Simulation summary

Crystal; Symmetry; Case; Functional; Remark; Highest zone-center phonon [cm-1]; measured
CoCl2; -; sheet, +3.6% biaxial strain in its plane; r²SCAN; without LO-TO splitting; 245; -
ordered Ga0.5Al0.5P; R3m; +2.4% biaxial strain in the (0001) plane; GGA-PBEsol; without LO-TO splitting; 420; -
LaAlSi; I4_1md; +2% biaxial strain in the (001) plane, other dimensions held; GGA-PBE; without LO-TO splitting; 403; unstrained LaAlSi (body-centered tetragonal, LaPtGe-type, I41md): highest zone-centre phonon 422 cm⁻¹ (single crystal, 300 K, polarized Raman spectroscopy)
KNbO3; Pm-3m; +3% biaxial strain in the (001) plane; PET-MAD-S 1.6+D3(BJ) (machine-learned potential); without LO-TO splitting; 460; unstrained KNbO3 (cubic, Pm-3m): highest zone-centre phonon 815 cm⁻¹ (1180 K, LO3 mode, IR reflectance)
Cs2SnBr3I3; R3m; -; SevenNet-l3i5 (machine-learned potential); without LO-TO splitting; 173; -
Mg6ZnS7; R-3m; -; GGA-PBEsol; without LO-TO splitting; 397; -
layered perovskite Sr2MoO4; I4/mmm; -; GGA-PBEsol; without LO-TO splitting; 700; -
In2GaAlSe6; R3; -; GGA-PBEsol; without LO-TO splitting; 269; -
In6SbAs2P3; P31m; -2% biaxial strain in the (0001) plane; PET-MAD-S 1.6 (machine-learned potential); without LO-TO splitting; 321; -
PtAl2 (platinum dialuminide); I4/mmm; -2% biaxial strain in the (001) plane; GGA-PBE; without LO-TO splitting; 422; -
zinc-blende indium(III) antimonide; F-43m; -; GGA-PBE; without LO-TO splitting; 164; highest zone-centre phonon 180 cm⁻¹ (zinc blende, Raman spectroscopy)
Mn2CoPtNi12; I4/mmm; -; PET-OMat-S (machine-learned potential); without LO-TO splitting; 282; -